Calculated properties

According to MACE-MPA-0 (machine-learned potential), Ag2SnS2Te [Cmc2_1, #36] (+1.5% uniaxial strain along [100]) has a V/N of 28 Å3/atom.

According to DFT-r2SCAN, Ti2InN MAX phase (-1.5% biaxial strain in the (0001) plane) has a V/N of 14 Å3/atom.

At the DFT-PBEsol level, MgHfTiO5 [Cmc2_1, #36] (+1.6% biaxial strain in the (001) plane) shows a V/N of 12 Å3/atom.

According to DFT-PBEsol, SrAu2BiF8 [P-1, #2] has a V/N of 16 Å3/atom.

At the optB88-vdW level, ordered In0.5Al0.5Te [R-3m, #166] shows a V/N of 30 Å3/atom.

According to rVV10, C4H5ClN2O4 [P2_1/c, #14] (at 6 GPa) has a V/N of 8 Å3/atom. When C4H5ClN2O4 (P21/c) at ambient pressure is measured, the volume is 10.63 Å³/atom (294 K, diffraction).

At the PET-OMat-S (machine-learned potential) level, Zr5TaSiC3 [P3m1, #156] shows a V/N of 17 Å3/atom.

According to mBEEF, Ba2CdIn7 [P-4m2, #115] has a V/N of 30 Å3/atom.

At the DFT-PBEsol level, SbGaN2 [P-3m1, #164] shows a V/N of 13 Å3/atom.

According to SevenNet-0 (machine-learned potential), GaB2NAs2 [P3m1, #156] has a V/N of 14 Å3/atom.

According to DFT-HSE06, SrMnO3 [R-3c] (remark: not the ground state) has a V/N of 11 Å3/atom. Measurements on SrMnO3 (P63/mmc) find a volume of 11.64 Å³/atom (diffraction).

According to DFT-PBEsol, scheelite-type SrZnF4 has a V/N of 14 Å3/atom. Experiment gives it a volume of 14.42 Å³/atom (diffraction).